First-principles data

| Compound | Space group | experiment | Method | Formation energy [eV atom⁻¹] |
|---|---|---|---|---|
| monoclinic KClO3 | - | formation enthalpy -93.5 kcal/mol (monoclinic, 298 K) | GGA-PBE | -0.73 |
| CaB3O3(OH)5·4H2O | No. 14 | - | HSE06+D3 | -1.65 |
| magnetite (Fe3O4) | No. 227 | formation enthalpy -1118.4 kJ/mol (magnetite, 298.15 K) | rVV10 | -1.42 |
| Zn3As2 | P42/nmc | formation enthalpy -136 kJ/mol | GGA-PBE | -0.14 |
| C15 YbAl2 | - | - | MACE-MPA-0 (a learned potential that was trained on PBE), at its own relaxed structure and not DFT's | -0.36 |
| orthorhombic SiS2 | - | formation enthalpy -250.6 kJ/mol (298 K) | r²SCANh | -0.78 |
| YNiGe3 | No. 65 | - | rVV10 | -0.51 |
| Cr2SiO4 | No. 70 | - | PBE0 | -2.36 |
| YAg2 | No. 139 | formation enthalpy -79.8 kJ/mol, or -0.2757 eV/atom (high-temperature direct synthesis calorimetry) | HSE06 | -0.33 |
| K2Te | Fm-3m | - | SCAN | -1.18 |
| SrMgF4 | P21 | - | revPBE | -3.58 |
| cubic Laves phase HfV2 | - | - | revPBE | 0.04 |